DFT results

CsSbF$_6$ (cesium hexafluoroantimonate) (R-3); HSE; calculated band gap E$_g$ 7.85 eV
In$_2$Ba$_5$I$_2$ (Cmce); HSE; calculated band gap E$_g$ 0.17 eV
Au$_2$HgSe$_2$ (C2/m); HSE; calculated band gap E$_g$ 1.91 eV
Cr$_7$Mn$_{16}$CaO$_{32}$ (P1); HSE; calculated band gap E$_g$ 2.33 eV
Ag$_{16}$Cu$_8$PdO$_{32}$P$_7$ (P1); HSE; calculated band gap E$_g$ 1.01 eV
AgBa$_6$O$_2$ (C2/c); HSE; calculated band gap E$_g$ 0.00 eV
Y2ZnS4 (Pnma); DD-RSH-CAM with spin-orbit coupling; calculated band gap E$_g$ 3.92 eV
LaSb$_3$Se$_6$ (P2$_1$/m); HSEsol; calculated band gap E$_g$ 1.12 eV
AgInMo2O8 (C2); DD-r2SCANH with spin-orbit coupling; calculated band gap E$_g$ 1.75 eV [observed: AgInMo2O8 (phase not stated): optical gap = 2.25 eV (powder, nanostructure, hydrothermal nanosheets, from absorption edge, UV-vis diffuse reflectance)]
Ag$_2$GeS$_3$ (Cmc2$_1$); an optimally tuned hybrid with spin-orbit coupling; calculated band gap E$_g$ 1.91 eV [observed: band gap = 1.98 eV (optical absorption edge)]
K2PdAs2 (Cmcm); HSE; calculated band gap E$_g$ 1.53 eV
InMg$_2$CuSe$_4$ (I-42m); HSE; calculated band gap E$_g$ 1.91 eV